DFT results

Pd4GeSi (space group C2/m), -3.6% biaxial strain in the (001) plane by PBE => near-Fermi-level density of states (DOS, window half-width ≈ 0.2 eV) 0.375 states/eV per atom
VTi<sub>2</sub>HfSi<sub>4</sub> (space group #25), at 8 GPa by WC => near-Fermi-level density of states (DOS, window half-width ≈ 0.2 eV) 0.545 states/eV per atom
chalcopyrite AlAgSe<sub>2</sub> (space group #122) by r²SCAN => mass per unit volume 4.947 g/cm^3, average nearest-neighbour interatomic distance 2.462 angstrom, unit-cell parameter a 5.997 angstrom, c-axis length 10.93 angstrom, mean Al-site bond distance (CN = 4) 2.395 angstrom; vs experiment: density 5.07 g/cm³ (chalcopyrite, X-ray), a = 5.95, c = 10.75 Å (chalcopyrite)
beta-MoGe2 (space group I4/mmm) by PBE => near-Fermi-level density of states (DOS, window half-width ≈ 0.2 eV) 0.225 states/eV per atom, average Fermi velocity 3.985 10⁵ m/s
Pb<sub>4</sub>SeS<sub>3</sub> (space group #123) by rev-vdW-DF2 (remark: doubtful: the gap is so narrow that the bands may be inverted) => effective mass of electrons 0.15 mₑ
Mo<sub>3</sub>Fe<sub>5</sub> (space group #229) by PBE => atomic volume 13.1 Å³ per atom
AlSc<sub>2</sub>YN<sub>4</sub> (space group #12) by PBE => unit-cell parameter a 10.62 angstrom, length of lattice vector b 3.199 angstrom, c-axis length 5.591 angstrom, mass per unit volume 4.640 g/cm^3, average nearest-neighbour interatomic distance 2.207 angstrom, conventional-cell β 99.45 deg
tetragonal SiS2 (space group I-42d), +1.6% biaxial strain in the (001) plane by PET-OMAD-S (machine-learned potential) (remark: without LO-TO splitting) => highest optical phonon frequency at Γ 539 cm⁻¹; vs experiment: unstrained SiS2 (bulk chain structure of edge-sharing tetrahedra, Ibam): highest zone-centre phonon 630 cm⁻¹ (Raman)
Na4CuO3 (space group Cc) by LDA => largest atomic spin magnetic moment 0.451 μ_B
Ta<sub>2</sub>ScLaO<sub>8</sub> (space group #8) by HSE06 => theoretical minimum vertical band gap 5.309 eV
Ta<sub>2</sub>AsP (space group #25) by PBE => near-Fermi-level density of states (DOS, window half-width ≈ 0.4 eV) 0.196 states/eV per atom, total energy with respect to the P-6m2 configuration with 25% unlike-atom pairs 7.679 meV per atom
BiTeCl (space group #186) by LDA (remark: without LO-TO splitting) => highest optical phonon frequency at Γ 200 cm⁻¹
Ge<sub>3</sub>Si<sub>3</sub>N<sub>8</sub> (space group #146) by PET-OMAD-S (machine-learned potential) (remark: without LO-TO splitting) => highest optical phonon frequency at Γ 894 cm⁻¹
ZnSiO3 (space group Cm), +2% uniaxial strain along [001] by PBEsol (remark: doubtful) => orientationally averaged effective hole mass (harmonic average) 1.449 mₑ
CuAg<sub>2</sub>Co (space group #25), +3% biaxial strain in the (001) plane by EAM (force field) => ΔE vs. the undeformed cell 11.82 meV per atom, average in-plane normal stress (+ tensile, − compressive) 4.194 GPa
Nb<sub>2</sub>TaN<sub>3</sub> (space group #8), -1.6% biaxial strain in the (001) plane by r²SCAN => longest Nb–neighbour distance in the first coordination sphere 2.266 angstrom, out-of-plane strain normal to (001) 0.970 %